## ordered Ta₀.₂₅Nb₀.₇₅P (Pmm2)
PBE results
volume: 16.0 Å³/atom

## ordered Sn₀.₂₅Si₀.₇₅ (R3m), +3% biaxial strain parallel to (0001)
LDA results
volume: 24.2 Å³/atom

## DyNi2Sb2 (P4/nmm)
PBE results
volume: 19.4 Å³/atom

## W-Sn compound WSn₂ (P6₂22)
CHGNet 0.3.0 (machine-learned potential) results
volume: 20.4 Å³/atom

## Sr-Ag-Ga compound SrAg₂Ga (R-3m)
PET-OMat-S (machine-learned potential) results
volume: 25.2 Å³/atom

## L11 CuPt (R-3m)
LAK results
volume: 14.3 Å³/atom

## Cu₂ScAlO₄ (copper scandium aluminum oxide) (C2/m)
LDA results
volume: 11.0 Å³/atom

## ordered Ta₀.₅Nb₀.₅Al₃ (C2/m), ε_[001] = +1.6%, uniaxial
PBEsol results
volume: 15.8 Å³/atom

## hexagonal Li3P (P63/mmc), +1% biaxial strain in the (11-20) plane
PBEsol results
volume: 14.7 Å³/atom
experiment: unstrained Li3P (P63/mmc): volume = 14.63 Å³/atom (167 K, diffraction)

## ZrAs (zirconium arsenide) (Fm-3m), +1% biaxial strain parallel to (001)
PBEsol results
volume: 20.1 Å³/atom
experiment: unstrained ZrAs (P63/mmc): volume = 20.16 Å³/atom (diffraction)

## monoclinic HfO₂ (P2₁/c), -1% biaxial strain parallel to (100)
PBE results
volume: 11.7 Å³/atom
experiment: unstrained HfO2 (P21/c): volume = 11.53 Å³/atom (diffraction)

## Au₂ClP (R3m)
r2SCAN results
volume: 22.4 Å³/atom

## AgAsSe₂ (R-3m), pressure: 1 GPa
r2SCAN results
volume: 21.1 Å³/atom
experiment: AgAsSe2 (R-3m) at ambient pressure: volume = 22.54 Å³/atom (diffraction)

## ordered Ta₀.₅Nb₀.₅C (R-3m)
PBEsol results
volume: 11.0 Å³/atom

## LaYAl₂O₆ (lanthanum yttrium aluminum oxide) (I-42m), pressure: 8 GPa
PBEsol results
volume: 10.1 Å³/atom

## ferroelectric orthorhombic O₂Zr, ε_[001] = +0.75%, uniaxial
PBE results
volume: 11.6 Å³/atom
experiment: unstrained O2Zr (Pca21): volume = 11.28 Å³/atom (diffraction)

## S₅SeSn₂Zr (P3m1)
r2SCAN+D3(BJ) results
volume: 23.4 Å³/atom

## Fe4SbB3O10 (Cm)
PBE+U results
volume: 11.6 Å³/atom

## GdPtGa (Pnma)
PBE+U results
volume: 20.3 Å³/atom

## BiO₄Sb (I4₁/a)
PBE results
volume: 14.1 Å³/atom
experiment: BiO4Sb (C2/c): volume = 12.86 Å³/atom (293 K, diffraction)

## TaVO₅ (tantalum vanadium oxide) (Pm)
vdW-DF-C09 results
volume: 12.1 Å³/atom
experiment: TaVO5 (Pnma): volume = 16.19 Å³/atom (diffraction)

## CoGe₂K₃O₇ (C2/c)
PBE+U results
volume: 17.7 Å³/atom

## alpha-PbF2 (Pnma), +2.4% biaxial strain in the (001) plane
PBEsol results
volume: 16.1 Å³/atom
experiment: unstrained PbF2 (Pnma): volume = 15.91 Å³/atom (diffraction)

## ZrTaAlC (P-6m2)
PBE results
volume: 15.7 Å³/atom